DFT results

Formula & Space group & Case & Method & Result & lab value \\
\hline
FeB (iron monoboride) & Pnma & -0.5% axial strain in the [001] direction & DFT (PBEsol) & density of electronic states g(E) within roughly 0.2 eV on either side of the Fermi level 0.787 states/eV per atom; near-E$_{F}$ spin polarization -77.73 %; maximum atom-resolved spin moment 1.159 μB; total energy per atom referenced to zero strain 0.233 meV per atom; uniaxial stress (tension positive) -2.133 GPa & unstrained FeB (Pnma): ordered moment = 1.1 μB (for Fe, 4 K, magnetisation) \\
LiReSbBi & I4/mmm & - & r2SCAN meta-GGA & density of electronic states g(E) within roughly 0.2 eV on either side of the Fermi level 0.476 states/eV per atom; near-E$_{F}$ spin polarization 9.71 % & - \\
NbTi$_{2}$N$_{3}$ & Immm & - & LAK & density of electronic states g(E) within roughly 0.2 eV on either side of the Fermi level 0.401 states/eV per atom & - \\
MoP (molybdenum phosphide) & P-6m2 & (0001) biaxial strain, ε = +2.4% & DFT (PBEsol) & density of electronic states g(E) within roughly 0.2 eV on either side of the Fermi level 0.453 states/eV per atom; average Fermi velocity 5.547 10⁵ m/s; total energy per atom referenced to zero strain 18.84 meV per atom; mean biaxial stress (tension positive) 8.673 GPa & - \\